{"formula": "AgCoF6K2", "sg": "Fm-3m, #225", "xc": "DFT (r2SCAN)", "net magnetization [μ_B/atom]": 0.37}
{"formula": "ramsdellite MnO2", "sg": "Pnma", "case": "+1.5% biaxial strain in the (001) plane", "xc": "PBE+U", "net magnetization [μ_B/atom]": 0.00}
{"formula": "CoCu3Al3", "sg": "R3m", "xc": "DFT-LDA", "net magnetization [μ_B/atom]": 0.06}
{"formula": "Co2GeSi", "sg": "P4/mmm, #123", "case": "uniaxial ε_[110] = +2%, ε⊥ = 0", "xc": "LDA (VWN)", "net magnetization [μ_B/atom]": 0.25}
{"formula": "Co6MnPt", "sg": "P4/mmm, #123", "xc": "DFT (PBE)", "net magnetization [μ_B/atom]": 1.27}
{"formula": "VO2 (vanadium dioxide)", "sg": "I4/mmm, #139", "case": "ferromagnetic (001) planes stacked antiferromagnetically", "xc": "DFT (PBE)", "net magnetization [μ_B/atom]": 0.00}
{"formula": "FePd", "sg": "Pm-3m, #221", "experiment": "Fe0.5Pd0.5 (alloy, Fm-3m): saturation moment per atom 1.604 μB", "xc": "DFT-LDA", "remark": "not the ground state", "net magnetization [μ_B/atom]": 1.65}
{"formula": "Co3Cu3Sn2", "sg": "Amm2, #38", "xc": "RPBE", "net magnetization [μ_B/atom]": 0.33}